Simulation summary

We ran LDA+U on Hf3TiO8 [C222] (+2% equibiaxial strain in (001)) and found that its theoretical minimum vertical band gap is 3.197 eV. When MgS [F-43m] is calculated with HSE06@PBE, the theoretical minimum vertical band gap is 4.363 eV. We ran GW (G0W0 from PBE) on CsPbBrCl2 perovskite [P4/mmm] (-3% equibiaxial strain in (100)) and found that its theoretical minimum vertical band gap is 2.665 eV. Experimentally, unstrained CsPbBrCl2 (alloy, Pnma) has a band gap of 2.88 eV. When CdZnSSe [R3m] (on the lattice of HgZnSSe) is calculated with HSE06@PBE, the theoretical minimum vertical band gap is 1.884 eV. When Cd0.5Zn0.5S0.5Se0.5 (wurtzite, P63mc) is measured, the band gap is 2.43 eV (film, 300 K, optical transmission).